Ar [Pm-3n], at 3 GPa
functional: vdW-DF2
volume: 28 Å³ per atom

B1 niobium carbide, under biaxial strain of +1% in the (110) plane
functional: r2SCAN+D3(BJ)
volume: 11 Å³ per atom
observed: unstrained NbC (Fm-3m): volume 11.16 Å³/atom (diffraction)